First-principles data

hafnium germanate (space group Cmmm, #65) by MACE-MPA-0 (machine-learned potential) → ΔEf -2.68 eV/atom
Al₈Pd₄Sr (space group C2/m, #12), Pd-site Pt (Pt_{Pd}), 1 of 8 replaced by DFT-PBEsol → DOS near EF (about ±0.4 eV) 0.292 states/eV per atom
PdPt (space group P6̄m2, #187), (112̄0) surface plane, film thickness 4.1 Å by r²SCAN+SOC (remark: doubtful) → DOS near EF (about ±0.2 eV) 2.012 states/eV per atom
BaSrLaTaO6 (space group Cm) by MACE-MPA-0+D3(BJ) (machine-learned potential) (remark: doubtful: the cell and its end members may not have kept one structure) → alloy formation enthalpy from the C2/m parent compounds Ba₂LaTaO₆ and Sr₂LaTaO₆ 6.386 meV/atom
SnSSe (space group P2/m, #10), free-standing 2D crystal, thickness of 2 layers by PET-OMat-S+D3(BJ) (machine-learned potential) → cleavage energy 0.35 J m-2
SrTe (space group P63/mmc) by PBEsol+D3(BJ) → computed bandgap 1.68 eV; vs experimental value: SrTe (Fm-3m): smallest direct gap 3.6 eV (optical spectroscopy)
Pd₇YSi₂ (space group I4/mmm, #139) by DFT-HSE06 → computed bandgap 0.00 eV
BiInCs₂I₆ (space group R3̄, #148), (101̄0) surface plane, film thickness 10.2 Å by DFT (LDA) → ionization potential (IP) 5.52 eV